First-principles data

Crystal	Space group	System	Functional	Remark	Result	observed
AlB3N3P	#44	-	r²SCAN+D3(BJ)	-	E_f -0.66 eV atom⁻¹	-
VAlO3	#194	↑↑↓↓ spin order	GGA-PBEsol	-	magnetic moment 0.00 μB per atom	-
Ba2ZnAsBi	#11	-	HSE	-	calculated smallest direct gap 0.852 eV	-
RbCN	#59	-	DFT-LDA	-	E_f -0.24 eV atom⁻¹	RbCN (Fm-3m): formation enthalpy -117 kJ/mol (298.15 K)
Cd3Zn5S4Se4	#156	-	PET-OMAD-S (machine-learned potential)	without LO-TO splitting	highest-frequency Γ mode without LO–TO splitting 323 cm⁻¹	-
Ta6MoW4Ir	Imm2	-	r²SCAN	-	DOS near EF (about ±0.4 eV) 0.486 states/eV per atom	-
Mn2Al	P-62m	-	PBEsol+DMFT	-	calculated VBM–CBM gap 0.00 eV	-
Sn9C7	#156	-	rev-vdW-DF2	-	calculated VBM–CBM gap 0.00 eV	-
C26H12Br4FeO2S12	#15	-	r²SCAN+D3(BJ)	-	magnetic moment 0.09 μB per atom	-
Sc3AlN4	#12	-	r²SCAN	-	energy relative to the P2/m ordering -11.52 meV/atom	-
Li2LaYS4	#119	-	r²SCAN	-	energy at which optical absorption first reaches 10 per micrometre 3.298 eV; 589 nm reflectivity 19.06 %; n(589 nm) 2.550; extinction coefficient k at 589 nm 0.000; n(193 nm) 2.266; extinction coefficient k at 193 nm 1.315	-
Pt2GeSi	#129	-	r²SCAN	-	calculated VBM–CBM gap 0.00 eV	-
Y5P4Sb	R-3m	-	GGA-PBEsol	-	mean atomic volume 23.2 Å³ per atom	-
Lu2OS2	#14	-	HSE	-	calculated VBM–CBM gap 3.81 eV	-
C9H5N	#2	(001) in-plane biaxial strain of +1.5%, no out-of-plane cell relaxation	rVV10	-	me* 2.11 m_e	-
Cs2InH5	#123	uniaxial strain ε = -1% along [110]	MACE-MPA-0 (machine-learned potential)	-	strain energy 0.115 meV/atom; uniaxial normal stress (compression negative) -0.162 GPa	-
Rb2VSeCl5	#107	-	GGA-PBEsol	-	E_f -1.41 eV atom⁻¹	-
SrAl6	#123	-	rMS-RPBEl	-	DOS near EF (about ±0.2 eV) 0.312 states/eV per atom	-
AlS2	P-1	-	BEEF-vdW	-	K0 16 GPa	-
CuAgZnBr4	#1	P1 ordering, 67% unlike pairs	GFN1-xTB (tight binding)	-	K0 19 GPa	-
MgGa6Al	#123	-	r²SCAN	doubtful: the k-mesh, or the interpolation on it, may be too coarse	a-axis lattice constant 4.027 Å; lattice constant c 8.609 Å; ⟨dNN⟩ 2.847 Å; shortest Mg–neighbor distance in the first coordination shell 2.847 Å; distance from Mg to its farthest first-shell neighbor 2.972 Å	-
Zr2Mo3WO16	P1	-1% biaxial strain in the (001) plane	r²SCAN	-	distance from W to its farthest first-shell neighbor 2.041 Å; strain perpendicular to the (001) plane 0.734 %	-
Nb2AuAl3	#166	-	r²SCAN	-	c44 112.8 GPa; isotropic Poisson ratio (VRH) 0.220; vL (polycrystal) 6.308 km s⁻¹; transverse elastic wave velocity in the polycrystal 3.778 km s⁻¹; elastic Debye temperature θD 493.7 K	-
MoRu2Zn	#225	-	HSE	-	isotropic Poisson ratio (VRH) 0.305; vL (polycrystal) 6.341 km s⁻¹; transverse elastic wave velocity in the polycrystal 3.357 km s⁻¹; elastic Debye temperature θD 465.2 K	-
BaCo2Si	#194	-2.4% equibiaxial strain in (0001)	HSE12	-	calculated VBM–CBM gap 0.00 eV	-
IrTeBr	#156	-	r²SCAN+rVV10	-	K0 35 GPa	-
rutile vanadium dioxide	#136	-	r²SCAN+D3(BJ)	-	mean atomic volume 9.6 Å³ per atom	volume 9.77 Å³/atom (diffraction)
HfPt2S3Se3	#156	-	HSE06+D3(BJ)	-	calculated VBM–CBM gap 0.89 eV	-
Sc2Rh4TlAl	#123	-	MACE-MPA-0 (machine-learned potential)	without LO-TO splitting	highest-frequency Γ mode without LO–TO splitting 287 cm⁻¹	-
Cd3Hg2Se5	#44	-	DFT-LDA	doubtful: it includes the strain energy of another functional's geometry	E_f -0.37 eV atom⁻¹	-
MgCa	#221	-	DFT-LDA	-	K0 29 GPa	-
Nb5CN4	#166	under 10 GPa pressure	SevenNet-0 (machine-learned potential)	-	mean atomic volume 10.8 Å³ per atom	-